First-principles data

crystal & symmetry & case & experimental value & method & unit-cell edge length c [angstrom] \\
\hline
KErO2 & R-3m & -0.8% uniaxial strain along [0001] & unstrained KErO2 (R-3m): a = 3.43, c = 18.58 Å & PBEsol & 18.26 \\